* α-VIr in Cmmm, (100) surface, 11.5 Å film: MS1 (remark: doubtful: it includes the strain energy of another functional's geometry) surface energy per unit area 3.6 J m-2
* B4CaV(11-20) slab in P6/mmm, t_film = 6.1 Å: HSE06 hybrid DFT DOS near E_F (about ±0.2 eV) 0.207 states/eV per atom
* Pt2Ru3W3 in Pmmm, neutral platinum vacancy, 32-site supercell, all Δμ = 0 relative to the elemental phases: DFT (PBEsol) formation energy E_f 4.1 eV
* ThOI2 in R3m, sheet, 2 layers: DFT-LDA E_vac − E_CBM 4.5 eV
* GeHf3O8 in P2/m, neutral germanium-on-hafnium antisite defect (site 2 of 2), cell size N_atoms = 24: MS-PBEl theoretical width of the largest electronic gap close to E_F 2.293 eV, theoretical energy gap between occupied and unoccupied states 2.293 eV
* HfSe6Te2Zr3 in Cm: HSE06+D3(BJ) theoretical width of the largest electronic gap close to E_F 0.404 eV, theoretical energy gap between occupied and unoccupied states 0.404 eV
* Cd3Pb3S5Se in P1, neutral cadmium-on-lead antisite defect (site 2 of 3), cell size N_atoms = 24: DD-r2SCANH theoretical width of the largest electronic gap close to E_F 1.562 eV, theoretical energy gap between occupied and unoccupied states 1.562 eV
* Ru5YZr4(110) slab in P4/mmm, t_film = 9.2 Å: HSE06 hybrid DFT DOS near E_F (about ±0.2 eV) 0.668 states/eV per atom
* HfPdSi in P21/m, (010) surface, 7.8 Å film: mBEEF DOS near E_F (about ±0.2 eV) 0.503 states/eV per atom
* KPF6 in R-3, (11-20) surface, 3.7 Å film: HSE06 hybrid DFT (remark: doubtful) surface energy per unit area 0.1 J m-2
* RhSn2 in I4/mcm, substitutional hafnium on the rhodium site, 1 out of 8: DFT (PBEsol) lattice parameter a 6.510 Å, c lattice constant 5.645 Å, doped-site bond distance d_avg, averaged over the 10 nearest neighbours 2.887 Å, ΔV/V (per-atom volumes) 2.953 %
* CrPt5(110) slab in P4/mmm, t_film = 7.7 Å: HSE06 hybrid DFT DOS near E_F (about ±0.2 eV) 0.549 states/eV per atom, spin polarization around the Fermi energy 22.36 %, maximum local spin moment 3.570 μB
* 3R-tungsten disulfide in R3m, two-dimensional (2D) nanosheet, layer count 1: HSE06+D3(BJ) (remark: doubtful: it includes the strain energy of another functional's geometry) formation energy per atom -0.8 eV atom⁻¹
* MgZr5Zn4 in P4/mmm, (101) surface, 6.5 Å film: HSE06 hybrid DFT (remark: doubtful: it includes the strain energy of another functional's geometry) surface energy per unit area 1.8 J m-2
* SrGeP2O8 in C2/c, As substituting for P, 1 in 8: HSE06 hybrid DFT lattice parameter a 16.45 Å, b-axis lattice constant 5.097 Å, c lattice constant 7.975 Å, doped-site bond distance d_avg, averaged over the 4 nearest neighbours 1.673 Å, ΔV/V (per-atom volumes) 0.971 %
* NbSn2 in I4/mcm: r2SCAN meta-GGA volume 22 Å³/atom [experiment: NbSn2 (Fddd): volume 22.19 Å³/atom (diffraction)]
* ZrTaC2 in Pmmn: HSE06 hybrid DFT DOS near E_F (about ±0.2 eV) 0.213 states/eV per atom
* InRu3V2 in P4/mmm, neutral indium-on-vanadium antisite defect, cell size N_atoms = 24: DFT (PBEsol) average outward relaxation of the first-neighbor shell around the defect 0.084 Å, largest displacement of a host atom 0.096 Å
* MgCN2 in R-3m, Rh substituting for Mg, 1 in 16: HSE06 hybrid DFT theoretical width of the largest electronic gap close to E_F 1.714 eV, theoretical energy gap between occupied and unoccupied states 1.304 eV, net magnetic moment of the simulation cell (spin only) 1 μB, maximum local spin moment 0.696 μB
* LaSeSn(100) slab in P4/nmm, t_film = 8.4 Å: PET-OMat-S (machine-learned potential) surface energy per unit area 0.8 J m-2
* 211 MAX phase AlCTa2, substitutional cobalt on the tantalum site, 1 out of 16: optB86b-vdW (remark: doubtful: it includes the strain energy of another functional's geometry) substitution energy 2.1 eV
* Ag3Ba2In6(10-10) slab in P-62m, t_film = 7.4 Å: HSE06 hybrid DFT theoretical band gap 0.0 eV
* Ag5IrNi6 in Immm: optPBE-vdW (remark: doubtful: it includes the strain energy of another functional's geometry) formation energy per atom 0.3 eV atom⁻¹
* ScClI2 in C2/m, sheet, 1 layer: r2SCAN+D3(BJ) cleavage energy 0.2 J m-2
* Ba2Hf3O12Pb2Zr in P-4m2: HSE06 hybrid DFT (remark: doubtful: the cell and its end members may not have kept one structure) BaPbHf2O6–BaPbZr2O6 mixing energy (Fm-3m endmembers as reference) -0.029 meV atom⁻¹
* AuLaPd2(001) slab in Pmma, t_film = 6.8 Å: MACE-MPA-0 (machine-learned potential) surface energy per unit area 0.8 J m-2
* MoTa5 in P-3m1, substitutional manganese on the molybdenum site, 1 out of 6: HISS DOS near E_F (about ±0.4 eV) 0.807 states/eV per atom
* HfS6SnTi, neutral titanium-on-hafnium antisite defect in a sheet, 36-site supercell, all Δμ = 0 relative to the elemental phases: SG4 (remark: doubtful: it includes the strain energy of another functional's geometry) formation energy E_f 0.9 eV
* Sc2Zn2Zr3 in R3m, substitutional magnesium on the zinc site (next to 4 Sc, 3 Zn and 4 Zr), 1 out of 8: r2SCAN+D3(BJ)-ATM (remark: doubtful: the average over energy may be far from the value at the Fermi level itself, and can even change the other way) DOS near E_F (about ±0.4 eV) 0.670 states/eV per atom
* Au3Ba2Si in Pmm2, neutral silicon vacancy, 24-site supercell, all Δμ = 0 relative to the elemental phases: DFT-LDA (remark: doubtful: it includes the strain energy of another functional's geometry) formation energy E_f 1.4 eV
* wurtsalt N2ZnZr(11-20) slab, t_film = 9.8 Å: PET-MAD-S 1.6 (machine-learned potential) surface energy per unit area 1.6 J m-2
* At3Cd in C2, substitutional iodine on the astatine site (site 1 of 4), 1 out of 24: HSE06 hybrid DFT theoretical width of the largest electronic gap close to E_F 2.333 eV, theoretical energy gap between occupied and unoccupied states 2.333 eV